Simulation summary

Ba2ZrRuO6 (space group Fm-3m, cubic) by MACE-MPA-0 (machine-learned potential) → volume 14.3 A^3/atom
SiC (space group P63/mmc, hexagonal) by PET-OMAD-S (machine-learned potential) → volume 10.9 A^3/atom; vs experiment: SiC (24-layer polytype, R3m): volume 10.37 Å³/atom (diffraction)